LiBeN2H5F4 (Pna21): theory against experiment

Volume: calculated: r²SCAN 8.37 Å³/atom | measured: 8.61 Å³/atom (diffraction); 8.53 Å³/atom (diffraction)
Density: calculated: r²SCAN 1.91 g/cm³ | measured: 1.87 g/cm³